Simulation summary

crystal	space group	theory	remark	ΔEf [eV per atom]	measured
Bi1 La1 Rb2 S4	P2/m, #10	MS2	doubtful: it includes the strain energy of another functional's geometry	-1.44	-
Hg2 Mg1 Pb1 Te4	R3m, #160	SOGGA	-	-0.23	-
Mn2 Pb1 Se1 Te2	P3m1, #156	MS2	not the ground state; doubtful: it includes the strain energy of another functional's geometry	-0.24	-
In5 Ni2	C2/m, #12	PBEsol	-	0.07	-
TaCo3B2	P6/mmm	PBEsol	-	-0.49	-
Co2 Mo1 Rh3	P-6m2, #187	PBEsol	-	0.00	-
In3As2Sb	P-3m1	PBEsol	-	-0.04	-
SrCaSn2O6	P4/mmm	AM05	-	-2.19	-
Bi4 Sb3 Se1	Pm, #6	OFR2	-	-0.04	-
Hg2 Mg2 Se5 Sn1	R3m, #160	HSE06	doubtful: it includes the strain energy of another functional's geometry	-0.66	-
C1 Y1	F-43m, #216	SevenNet-l3i5 (machine-learned potential)	-	0.43	-
Br8 C12 N4 S2	C2/m, #12	LDA	doubtful: it includes the strain energy of another functional's geometry	0.24	-
As7 B6 In1	R3, #146	PET-OMat-S (machine-learned potential)	-	0.11	-
La5As4Bi	R-3m	MS0	doubtful: it includes the strain energy of another functional's geometry	-1.55	-
Cd2 Ge2 O7 Zn1	P-421m, #113	MACE-MPA-0 (machine-learned potential)	-	-1.53	-
Ge1 In2 S4	C2/m, #12	MS2	doubtful: it includes the strain energy of another functional's geometry	-0.48	-
GePb3	Pmmn	rev-vdW-DF2	doubtful: it includes the strain energy of another functional's geometry	0.32	-
MgNbFe2	Fm-3m	HSE06	-	0.23	-
Fe1 Pt3	I4/mmm, #139	PBEsol	-	-0.15	Fe1 Pt3 (Pm-3m): formation enthalpy = -82.78 kJ/mol (high-temperature direct synthesis calorimetry)
Co6 Fe1 Ni1 Pt2	Amm2, #38	PBEsol	-	0.03	-
Nb1 S1 Ta1	P4mm, #99	HSE06+D3(BJ)	-	-0.86	-
Ag1 Cu1 Se4 Y2	Pm, #6	MACE-MPA-0 (machine-learned potential)	-	-1.22	-
Zn2Hf2GeO8	C2/m	MACE-MPA-0+D3(BJ) (machine-learned potential)	-	-2.51	-
Ba4 I1 Sb1 Te2	I4/mmm, #139	PET-MAD-S 1.6 (machine-learned potential)	-	-1.96	-